- ordered Sn0.75Si0.25O2 (No. 148), -3% biaxial strain in the (10-10) plane: PET-OMat-S (machine-learned potential) mean atomic volume 10.0 A^3/atom
- copper zinc oxide CuZn2O3 (No. 146), at 5 GPa: PBEsol mean atomic volume 11.3 A^3/atom
- Ge2ZrTiO6 (No. 107): MACE-MPA-0 (machine-learned potential) mean atomic volume 14.2 A^3/atom
- TiS2 (P-3m1), +2.25% uniaxial strain along [11-20]: GFN1-xTB (tight binding) (remark: doubtful: it relaxed to a cell whose proportions differ from the given one's by over 8%) mean atomic volume 17.5 A^3/atom [lab value: unstrained TiS2 (P-3m1): volume 18.96 Å³/atom (diffraction)]
- cadmium telluride CdTe, +1.6% uniaxial strain along [001]: MACE-MPA-0 (machine-learned potential) mean atomic volume 36.9 A^3/atom [lab value: unstrained CdTe (F-43m): volume 34.01 Å³/atom (diffraction)]
- ScBN2 (No. 156): PET-OMat-S (machine-learned potential) mean atomic volume 10.3 A^3/atom
- tantalum molybdenum nitride TaMoN2 (No. 187), at 6 GPa: r2SCAN mean atomic volume 10.3 A^3/atom
- PtFe intermetallic (No. 166): PBEsol mean atomic volume 13.5 A^3/atom [lab value: PtFe (P4/mmm): volume 13.70 Å³/atom (diffraction)]
- Na2PtH6 (Fm-3m), +1% biaxial strain in the (001) plane: PBEsol mean atomic volume 10.7 A^3/atom
- CePtIn intermetallic (No. 189): PET-OMat-S (machine-learned potential) mean atomic volume 23.0 A^3/atom
- copper iron tin sulfide Cu2FeSnS4 (No. 42), +0.5% uniaxial strain along [100]: PBEsol mean atomic volume 19.0 A^3/atom [lab value: unstrained Cu2FeSnS4 (P-42m): volume 19.84 Å³/atom (diffraction)]
- O3-LiCoO2, +1.5% uniaxial strain along [0001]: revPBE mean atomic volume 8.6 A^3/atom [lab value: unstrained LiCoO2 (R-3m): volume 8.06 Å³/atom (diffraction)]
- barium scandium hafnium oxide BaSc2HfO6 (No. 123): PBEsol mean atomic volume 12.7 A^3/atom
- AlB3N4 (No. 156), -2% biaxial strain in the (11-20) plane: GFN1-xTB (tight binding) mean atomic volume 7.0 A^3/atom
- nickel platinum silicide NiPt7Si8 (No. 6): PBE mean atomic volume 15.0 A^3/atom
- WMoO6 (Imma), at 2 GPa: PBEsol mean atomic volume 13.7 A^3/atom
- Hf4C3N (R-3m): MACE-MPA-0 (machine-learned potential) mean atomic volume 12.3 A^3/atom
- lanthanum palladium boride LaPd3B (No. 221), at 16 GPa: PET-MAD-S 1.6 (machine-learned potential) mean atomic volume 15.1 A^3/atom [lab value: LaPd3B (Pm-3m) at ambient pressure: volume 15.13 Å³/atom (diffraction)]
- hcp Co, +2.4% biaxial strain in the (0001) plane: SevenNet-0 (machine-learned potential) mean atomic volume 11.2 A^3/atom [lab value: unstrained Co (P63/mmc): volume 11.08 Å³/atom (diffraction)]
- clinoenstatite (MgSiO3) (P21/c), +1.2% uniaxial strain along [100]: PBEsol mean atomic volume 10.5 A^3/atom [lab value: unstrained MgSiO3 (P21/c): volume 10.46 Å³/atom (diffraction)]
- LiPSe2 (No. 8): r2SCAN mean atomic volume 20.7 A^3/atom
- tantalum molybdenum telluride TaMoTe4 (No. 187), -2.4% biaxial strain in the (0001) plane: rev-vdW-DF2 mean atomic volume 25.2 A^3/atom
- Pb4SSe2Te (No. 6): rev-vdW-DF2 mean atomic volume 30.4 A^3/atom
- indium telluride InTe (No. 160): PBE+D3 mean atomic volume 35.9 A^3/atom [lab value: InTe (Fm-3m): volume 29.22 Å³/atom (diffraction)]